Computed values

Al₄CCa₄N₃P₄ (I4mm, #107) was studied in PBEsol (remark: without LO-TO splitting), where its highest Γ-point phonon frequency equals 918 cm-1.
Within r2SCAN, double perovskite Ba₂MgO₆U is found to have an a of 8.391 Å, a crystal density of 7.117 g/cm³, a ⟨d_NN⟩ of 2.262 Å, a minimum first-shell distance around Ba of 2.967 Å and a maximum first-shell Ba–neighbour separation r_max of 2.967 Å. When it is measured, a = 8.381 Å (experimental value quoted from Galasso).
Within PET-MAD-S 1.6 (machine-learned potential), F₃KPt (Pm-3m, #221) is found to have a bulk elastic modulus of 86 GPa.
Within r2SCAN-L, Co₄GeMn₂Sb (P4/mmm, #123) is found to have a total magnetic moment per atom of 1.38 Bohr magnetons per atom.
Within r2SCAN, ScBiO4 (Cmmm) (+1% biaxial strain in the (010) plane) is found to have a photon energy at which the absorption coefficient reaches 10 μm⁻¹ of 2.410 eV, an optical reflectivity at a wavelength of 589 nm of 19.23 % and an index of refraction n for 589 nm light of 2.507.
Within rVV10, Se₆TiW₂ (P-6m2, #187) is found to have a volume per atom of 22.4 Å3/atom.
BiFeO₃ (P4mm, #99) was studied in SCAN, where its largest atomic spin magnetic moment equals 3.943 μB. Experiment gives BiFeO3 (perovskite, R3c) an ordered moment of 3.7 μB (for Fe, neutron diffraction).
Within HISS, BiFeO₆Tl₂ (P1, #1) (spiral magnetic structure, 120° turn angle) is found to have a theoretical E_gap of 2.12 eV.
YSc2SnC (P4/mmm) was studied in vdW-DF2, where its electronic density of states near the Fermi level (within about 0.2 eV) equals 0.557 states/eV per atom, its G_H equals 62.12 GPa, its polycrystalline Young's modulus (Hill) equals 149.4 GPa, its elastic stiffness coefficient c11 equals 177.0 GPa, its elastic stiffness coefficient c12 equals 46.38 GPa and its elastic stiffness coefficient c13 equals 33.88 GPa.
C₅H₄N₂O₃S₂ (P-1, #2) was studied in HISS, where its theoretical minimum vertical band gap equals 3.811 eV.
MoSe₆W₂ (P-6m2, #187) (at p = 1.5 GPa) was studied in GFN1-xTB (tight binding), where its theoretical minimum vertical band gap equals 1.412 eV.
B2 PbS (at p = 3 GPa) was studied in r2SCAN+D3(BJ), where its volume per atom equals 22.5 Å3/atom. In experiments on PbS (Fm-3m) at ambient pressure, the volume is 26.06 Å³/atom (250 K, diffraction).
PdPt₂Ta₃ (P4/mmm, #123) was studied in RPA@r2SCAN, where its heat of formation equals -0.54 eV/atom.
Within EAM (force field), Ag₂Cu₄Ni (R3m, #160) (at p = 5 GPa) is found to have a volume per atom of 13.1 Å3/atom.
Within MEAM (force field), Co₃Ni₄ (I4/mmm, #139) is found to have a bulk elastic modulus of 199 GPa.
AgAl₃Pr (I4mm, #107) (ε_biax = +1.5% in the (100) plane) was studied in BEEF-vdW, where its electronic density of states near the Fermi level (within about 0.2 eV) equals 1.112 states/eV per atom, its DOS spin polarization near E_F equals 68.49 % and its largest atomic spin magnetic moment equals 2.112 μB.
Within LDA, BiI3-type Cl₃Fe (remark: not the ground state) is found to have a largest atomic spin magnetic moment of 3.914 μB. When it is measured, the ordered moment is 4.3 μB (for Fe, 4.2 K, neutron diffraction).
gamma-tungsten oxide (O₄₉W₁₈) (ε_biax = -0.75% in the (001) plane) was studied in PBEsol, where its electronic density of states near the Fermi level (within about 0.4 eV) equals 0.186 states/eV per atom, its elastic strain energy equals 2.342 meV atom⁻¹ and its average in-plane stress (tensile positive) equals -3.845 GPa.
Within mBEEF, ordered In₀.₅Al₀.₅P₀.₅Sb₀.₅ (P-4m2, #115) is found to have a volume per atom of 27.2 Å3/atom.
Within PBEsol, AgCa₂Ga₄Pd₃ (P-4m2, #115) is found to have an electronic density of states near the Fermi level (within about 0.2 eV) of 0.495 states/eV per atom.
Within HISS+SOC, BaCd₆Zn (P4/mmm, #123) is found to have a volume per atom of 26.1 Å3/atom.
Within r2SCAN, C₈Si₆TaV (Pm, #6) is found to have an a of 5.389 Å, a lattice constant b of 3.115 Å, a lattice parameter c of 10.63 Å, a crystal density of 4.693 g/cm³, a ⟨d_NN⟩ of 1.903 Å and a conventional unit-cell parameter β of 100.3 °.
CuF₆Mo (R-3, #148) was studied in PBEsol (remark: doubtful), where its k (589 nm) equals 0.286 and its k (193 nm) equals 0.695.
Within MVS, Co3Ag2Cu2 (Cm) (at 15 GPa) is found to have a total magnetic moment per atom of 0.76 Bohr magnetons per atom.